First-principles data

[MACE-MPA-0 (machine-learned potential)] W (tungsten), -1% uniaxial strain along [110]: cell volume per atom = 15.9 Å3/atom; vs experimental value: unstrained W (Im-3m): volume = 15.85 Å³/atom (298 K, diffraction)